{"compound": "C2F6Zn", "space_group": "#14", "system": "at 2 GPa", "method": "HLE17", "theoretical band gap [eV]": 6.72}
{"compound": "KSnAs", "space_group": "#186", "system": "-2% biaxial strain in the (10-10) plane", "method": "DFT (r2SCAN)", "hole mass (harmonic mean over directions) [m_e]": 0.350, "energy relative to the unstrained cell [meV/atom]": 4.912, "mean in-plane stress, positive in tension [GPa]": -1.247}
{"compound": "C10H10Br2N2", "space_group": "#2", "system": "at 4 GPa", "method": "rVV10", "hole mass (harmonic mean over directions) [m_e]": 2.108}
{"compound": "Cs2AgAuS2", "space_group": "#187", "method": "LDA+SOC", "volume [Å³ per atom]": 26.8}
{"compound": "C15b MgLuNi4", "method": "HSEsol", "theoretical band gap [eV]": 0.00}
{"compound": "Cs2NaSbO4", "space_group": "I-4", "system": "at 0.5 GPa", "method": "hybrid DFT (HSE06)", "lattice constant a [Å]": 6.439, "lattice constant c [Å]": 8.394, "density [g/cm³]": 4.528, "mean distance to the nearest neighbour [Å]": 2.239, "shortest distance from O to its first shell of neighbours [Å]": 1.886, "longest distance from O to its first shell of neighbours [Å]": 1.886}
{"compound": "Fe3CoPd4", "space_group": "#12", "method": "DFT (r2SCAN)", "density of states within about 0.2 eV of the Fermi level [states/eV per atom]": 0.486, "spin polarisation near the Fermi level [%]": -47.30, "largest spin moment on one atom [μB]": 3.233}
{"compound": "AgCu2MnSe4", "space_group": "#40", "method": "DFT (r2SCAN)", "net moment [μB per atom]": 0.28}
{"compound": "AsTe", "space_group": "Fm-3m", "system": "+2.4% shear strain between [001] and [110]", "method": "DFT (PBEsol)", "remark": "doubtful: the k-mesh, or the interpolation on it, may be too coarse", "energy relative to the unstrained cell [meV/atom]": 0.096, "shear stress [GPa]": 0.133}
{"compound": "Zn3Hg5Se4Te4", "space_group": "P3m1", "system": "Cm order with 50% unlike pairs", "method": "DFT (PBEsol)", "energy of formation [eV per atom]": -0.27}
{"compound": "rock-salt nickel oxide", "method": "rigid-ion Morse (force field)", "remark": "not the ground state", "volume [Å³ per atom]": 9.2, "observed": "volume = 9.12 Å³/atom (diffraction)"}
{"compound": "iron disilicide (FeSi2)", "space_group": "#64", "system": "+3% biaxial strain in the (100) plane", "method": "DFT (PBEsol)", "volume [Å³ per atom]": 12.7, "observed": "unstrained FeSi2 (Cmce): volume = 12.54 Å³/atom (diffraction)"}
{"compound": "Zn2SnGeN4", "space_group": "Pmn21", "method": "GLLB-SC", "theoretical smallest direct gap [eV]": 1.662}
{"compound": "Li2MgSnTe4", "space_group": "#82", "method": "DFT (PBEsol)", "remark": "doubtful", "mean electron mass [electron masses]": 0.56}
{"compound": "MgK2SnS4", "space_group": "P-42m", "system": "on the lattice of MgAg2SnS4", "method": "hybrid DFT (HSE06)", "mean electron mass [electron masses]": 0.35}
{"compound": "GaB2NSb2", "space_group": "P3m1", "method": "SOGGA", "density of states within about 0.2 eV of the Fermi level [states/eV per atom]": 0.088}
{"compound": "CoPtNi4", "space_group": "#6", "method": "PET-OMat-S (machine-learned potential)", "shear modulus (Hill average) [GPa]": 95.80, "Young's modulus (Hill average) [GPa]": 247.9, "Poisson's ratio (Hill average)": 0.294, "longitudinal speed of sound in a polycrystal [km/s]": 5.339, "transverse speed of sound in a polycrystal [km/s]": 2.885, "elastic Debye temperature [K]": 421.6}
{"compound": "TaZr2Ru4Ge2Si2", "space_group": "#71", "method": "PET-OMAD-S (machine-learned potential)", "energy of formation [eV per atom]": -0.64}
{"compound": "NbWSe5", "space_group": "#11", "system": "+0.8% biaxial strain in the (100) plane", "method": "TM", "density of states within about 0.4 eV of the Fermi level [states/eV per atom]": 0.201}
{"compound": "Ti3VC2P2", "space_group": "#164", "system": "+1.2% uniaxial strain along [0001]", "method": "DFT (PBEsol)", "density of states within about 0.4 eV of the Fermi level [states/eV per atom]": 0.438, "energy relative to the unstrained cell [meV/atom]": 1.431, "uniaxial stress, positive in tension [GPa]": 3.222}
{"compound": "C6H16O14", "space_group": "#2", "system": "-0.5% biaxial strain in the (001) plane", "method": "HSE06+D3(BJ)", "theoretical band gap [eV]": 6.74}
{"compound": "PbZn4Se5", "space_group": "#139", "method": "hybrid DFT (HSE06)", "remark": "doubtful: it includes the strain energy of another functional's geometry", "energy of formation [eV per atom]": -0.46}
{"compound": "YScAu2Si2", "space_group": "#156", "system": "at 4 GPa", "method": "mBEEF", "volume [Å³ per atom]": 18.2}
{"compound": "NaLiSc2S4", "space_group": "#156", "method": "MS2", "mean electron mass [electron masses]": 0.86}
{"compound": "CuPtNiGa", "space_group": "#129", "system": "on the lattice of PtAuNiGa", "method": "mBEEF", "density of states within about 0.2 eV of the Fermi level [states/eV per atom]": 0.461}
{"compound": "Pd3InSn2", "space_group": "#191", "method": "r2SCAN-L", "density of states within about 0.2 eV of the Fermi level [states/eV per atom]": 0.287}
{"compound": "Co4Pt5Cd", "space_group": "#123", "method": "DFT (PBEsol)", "density [g/cm³]": 16.10, "mean distance to the nearest neighbour [Å]": 2.616, "lattice constant a [Å]": 2.708, "lattice constant c [Å]": 18.61, "mean distance from the Cd site to its 12 nearest neighbours [Å]": 2.837}
{"compound": "Sc2SbS", "space_group": "#166", "method": "DFT (PBEsol)", "remark": "without LO-TO splitting", "top optical phonon [cm⁻¹]": 309}
{"compound": "carbon dioxide (CO2)", "space_group": "#167", "system": "at 3 GPa", "method": "HSE06+D3", "change in volume [%]": -19.16}
{"compound": "Cd3Zn2Se2Te3", "space_group": "#160", "system": "+6.75% shear strain between [1-100] and [0001]", "method": "MACE-MPA-0+D3(BJ) (machine-learned potential)", "energy relative to the unstrained cell [meV/atom]": 4.779, "shear stress [GPa]": 0.736}
{"compound": "Hf2InSi2", "space_group": "#71", "method": "SCAN+rVV10", "density of states within about 0.2 eV of the Fermi level [states/eV per atom]": 0.358}
{"compound": "Cu2ZnSiS4", "space_group": "Pc", "system": "-1.5% uniaxial strain along [100]", "method": "hybrid DFT (HSE06)", "lattice constant a [Å]": 6.051, "lattice constant b [Å]": 6.432, "lattice constant c [Å]": 9.611, "density [g/cm³]": 3.982, "mean distance to the nearest neighbour [Å]": 2.199, "shortest distance from Cu to its first shell of neighbours [Å]": 2.296, "observed": "Cu2ZnSiS4 (Pc): a = 6.134 Å (synchrotron powder X-ray diffraction, on the paper's own axes); unstrained Cu2ZnSiS4 (orthorhombic wurtz-stannite, Pmn21): density = 3.94 g/cm³ (observed)"}